Within rev-vdW-DF2, MoSeTe (#164) is found to have a volume of 22.8 Å³/atom.
Within DFT (r2SCAN), CoCN2 (cobalt carbodiimide) (#194) is found to have a volume of 8.8 Å³/atom.
Al12Ru3Fe (#38) (biaxial ε∥ = -1.5%, (001) plane) was studied in SevenNet-0 (machine-learned potential), where its volume equals 16.3 Å³/atom.
Within EAM (force field), Pt4Pd (#12) is found to have a volume of 14.9 Å³/atom.
In2Ca3O6 (#139) (at 12 gigapascals) was studied in DFT (LDA), where its volume equals 12.8 Å³/atom.
V2RhNi (P4/mmm) was studied in DFT (r2SCAN), where its volume equals 12.6 Å³/atom.
In2PdLaSi (#107) was studied in DFT (PBEsol), where its volume equals 21.8 Å³/atom.
Within hybrid DFT (HSE06), CuTa2CS2 (#156) is found to have a volume of 14.6 Å³/atom.
SnInAg (#216) was studied in DFT (PBEsol), where its volume equals 24.1 Å³/atom.
Within LDA+SOC, Mo5Ti3 (#123) is found to have a volume of 14.9 Å³/atom.
Mg5Hg3S7Se (#156) (biaxial ε∥ = +2%, (0001) plane) was studied in SevenNet-l3i5 (machine-learned potential), where its volume equals 25.6 Å³/atom.
Within PET-OMAD-S+D3(BJ) (machine-learned potential), C29H23OP (#9) (at 1 gigapascals) is found to have a volume of 9.0 Å³/atom. As measured, C29H23OP (Cc) at ambient pressure has a volume of 10.57 Å³/atom (273 K, diffraction).